RhPt2AlGa in Cmmm (+1.2% biaxial strain in the (100) plane) was studied in r2SCAN, where its density of states within about 0.2 eV of the Fermi energy equals 0.243 states/eV per atom, its elastic strain energy equals 3.792 meV per atom and its ⟨σ∥⟩ (tension positive) equals 3.485 GPa.
Within SOGGA, Ni3Ir4 in I4/mmm, tetragonal is found to have a density of states within about 0.2 eV of the Fermi energy of 1.375 states/eV per atom.
Ru3RhCo6 in P3m1, trigonal (uniaxial strain ∥ [1-100]: +3%) was studied in r2SCAN (remark: doubtful), where its density of states within about 0.2 eV of the Fermi energy equals 0.974 states/eV per atom, its elastic strain energy equals 9.493 meV per atom and its σ_uniaxial (tensile > 0) equals 8.435 GPa.
Within HSE06, Pd3Ni2AgIn2 in R3m, rhombohedral is found to have a density of states within about 0.2 eV of the Fermi energy of 0.401 states/eV per atom.
Within LDA, SeTe in C2/m, monoclinic ((001)-plane biaxial strain: +1%) (remark: doubtful: it relaxed to a cell whose proportions differ from the given one's by over 8%) is found to have a density of states within about 0.2 eV of the Fermi energy of 0.393 states/eV per atom, an average band velocity magnitude at EF of 7.584 10⁵ m/s, an elastic strain energy of 1.201 meV per atom and a ⟨σ∥⟩ (tension positive) of 0.562 GPa.
PtSe2 in R-3m was studied in LDA, where its density of states within about 0.2 eV of the Fermi energy equals 0.115 states/eV per atom, its shear modulus (VRH average) equals 22.51 GPa, its aggregate Young's modulus Y (VRH) equals 59.38 GPa, its stiffness matrix element C11 equals 142.0 GPa and its stiffness matrix element C12 equals 58.74 GPa.
BaMgIn3 in I-4m2, tetragonal (P = 1 GPa) was studied in PBEsol, where its density of states within about 0.2 eV of the Fermi energy equals 0.315 states/eV per atom.
Ti2Ag in I4/mmm, tetragonal (uniaxial strain ∥ [100]: +1.5%) was studied in PBEsol, where its density of states within about 0.2 eV of the Fermi energy equals 0.652 states/eV per atom, its average band velocity magnitude at EF equals 3.405 10⁵ m/s, its elastic strain energy equals 0.652 meV per atom and its σ_uniaxial (tensile > 0) equals 1.387 GPa.
Within HSE06+D3(BJ), HfNbSnS6 in Cm, monoclinic is found to have a density of states within about 0.2 eV of the Fermi energy of 0.179 states/eV per atom.
In experiments on UGa2 (P6/mmm), the ordered moment is 3 μB (for U, give or take 0.2, by neutron diffraction, on a powder). UGa2 in P6/mmm was studied in r2SCAN (remark: doubtful: the cell's symmetry or starting geometry may have kept it from a lower structure), where its density of states within about 0.2 eV of the Fermi energy equals 0.802 states/eV per atom, its average band velocity magnitude at EF equals 4.079 10⁵ m/s, its degree of spin polarisation around EF equals 28.52 % and its maximum atom-resolved spin moment equals 2.373 μB.
Within r²SCAN+rVV10, Sr2AuAl in R3m, rhombohedral is found to have a density of states within about 0.2 eV of the Fermi energy of 0.781 states/eV per atom and an average band velocity magnitude at EF of 4.002 10⁵ m/s.
MnRhSi2 in P21 (on the lattice of MnCoSi2) was studied in PBEsol, where its density of states within about 0.2 eV of the Fermi energy equals 0.620 states/eV per atom.
Within r2SCAN, La2YO2 in I4/mmm, tetragonal (uniaxial strain ∥ [100]: +1.2%) is found to have a density of states within about 0.2 eV of the Fermi energy of 1.037 states/eV per atom, an elastic strain energy of 0.991 meV per atom and a σ_uniaxial (tensile > 0) of 0.876 GPa.
TiAl3-type Pd3In in I4/mmm, tetragonal (-3% biaxial (001) strain at constant perpendicular cell length) was studied in MS-B86bl, where its density of states within about 0.2 eV of the Fermi energy equals 0.495 states/eV per atom, its average band velocity magnitude at EF equals 5.469 10⁵ m/s, its elastic strain energy equals 33.76 meV per atom and its ⟨σ∥⟩ (tension positive) equals -12.27 GPa.
Co4Ni5Pt in Amm2, orthorhombic (sheared by +5.4% between the [100] and [001] axes) was studied in PBEsol, where its density of states within about 0.2 eV of the Fermi energy equals 1.092 states/eV per atom, its degree of spin polarisation around EF equals -68.09 %, its maximum atom-resolved spin moment equals 1.753 μB, its elastic strain energy equals 15.61 meV per atom and its stress in shear equals 8.448 GPa.
Hf3MoN3 in R3m (at 6 GPa) was studied in v2-sregTM, where its density of states within about 0.2 eV of the Fermi energy equals 0.716 states/eV per atom.
Within HSE06, Nb2Mo5 in C2/m, monoclinic ((001)-plane biaxial strain: +1.5%) is found to have a density of states within about 0.2 eV of the Fermi energy of 0.421 states/eV per atom, an elastic strain energy of 10.32 meV per atom and a ⟨σ∥⟩ (tension positive) of 6.716 GPa.
Within r2SCAN, Fe4IrNiSi2 in P-4m2, tetragonal is found to have a density of states within about 0.2 eV of the Fermi energy of 0.357 states/eV per atom, a degree of spin polarisation around EF of 9.85 %, a maximum atom-resolved spin moment of 2.977 μB and an orbital magnetic moment μL of the most magnetic species of 0.044 μB.
Ni2PtAl3 in P3m1, trigonal ((10-10)-plane biaxial strain: +0.5%) was studied in PBEsol, where its density of states within about 0.2 eV of the Fermi energy equals 0.502 states/eV per atom, its elastic strain energy equals 0.445 meV per atom and its ⟨σ∥⟩ (tension positive) equals 1.194 GPa.
Within HISS, CoZn in Pmmn, orthorhombic (constrained to the PdZn lattice) is found to have a density of states within about 0.2 eV of the Fermi energy of 0.274 states/eV per atom, a degree of spin polarisation around EF of -14.95 % and a maximum atom-resolved spin moment of 1.889 μB.
Within PBEsol, D022 vanadium trialuminide (sheared by +3.6% between the [100] and [001] axes) is found to have a density of states within about 0.2 eV of the Fermi energy of 0.256 states/eV per atom, an average band velocity magnitude at EF of 1.991 10⁵ m/s, an elastic strain energy of 6.232 meV per atom and a stress in shear of 3.832 GPa.
CaAs in P6_3/mmc, hexagonal (from an initial WZ structure) was studied in LDA, where its density of states within about 0.2 eV of the Fermi energy equals 1.434 states/eV per atom, its average band velocity magnitude at EF equals 2.198 10⁵ m/s and its relative energy vs. the P-62m polymorph equals 548.2 meV per atom.
Within mBEEF, MgLaNi2Bi2 in P-3m1, trigonal is found to have a density of states within about 0.2 eV of the Fermi energy of 0.539 states/eV per atom.
B2 RuAl in Pm-3m (+1.6% biaxial strain in the (110) plane) was studied in LDA, where its density of states within about 0.2 eV of the Fermi energy equals 0.774 states/eV per atom, its average band velocity magnitude at EF equals 5.671 10⁵ m/s, its elastic strain energy equals 8.761 meV per atom and its ⟨σ∥⟩ (tension positive) equals 6.627 GPa.
Within PBEsol, TiNb3Ga4 in Pmm2 (+1% biaxial strain in the (001) plane) is found to have a density of states within about 0.2 eV of the Fermi energy of 0.422 states/eV per atom, an elastic strain energy of 3.089 meV per atom and a ⟨σ∥⟩ (tension positive) of 2.998 GPa.
Fe5CoNi2 in I4/mmm was studied in r²SCAN-L, where its density of states within about 0.2 eV of the Fermi energy equals 0.664 states/eV per atom, its degree of spin polarisation around EF equals -44.06 % and its maximum atom-resolved spin moment equals 2.685 μB.
Mn3PtPd2 in P4/mmm, tetragonal was studied in OFR2 (remark: not the ground state), where its density of states within about 0.2 eV of the Fermi energy equals 0.336 states/eV per atom, its degree of spin polarisation around EF equals -25.79 % and its maximum atom-resolved spin moment equals 3.993 μB.
Zr2FeIr2CoAl2 in P-4m2 (+0.5% uniaxial strain along [001]) was studied in PBEsol, where its density of states within about 0.2 eV of the Fermi energy equals 0.327 states/eV per atom, its degree of spin polarisation around EF equals -5.65 %, its maximum atom-resolved spin moment equals 0.953 μB, its elastic strain energy equals 0.163 meV per atom and its σ_uniaxial (tensile > 0) equals 0.811 GPa.
TaRu4NiAl2 in R-3m, rhombohedral was studied in OFR2, where its density of states within about 0.2 eV of the Fermi energy equals 0.531 states/eV per atom.
MgTaCu4 in F-43m, cubic was studied in optB88-vdW, where its density of states within about 0.2 eV of the Fermi energy equals 0.720 states/eV per atom.
W (tungsten) in Pm-3n, cubic (uniaxial strain ∥ [110]: -0.5%) was studied in LDA (remark: doubtful), where its density of states within about 0.2 eV of the Fermi energy equals 0.370 states/eV per atom.
UMn2Ge2 in I4/mmm, tetragonal was studied in LDA, where its density of states within about 0.2 eV of the Fermi energy equals 2.018 states/eV per atom, its degree of spin polarisation around EF equals 34.17 % and its maximum atom-resolved spin moment equals 1.482 μB.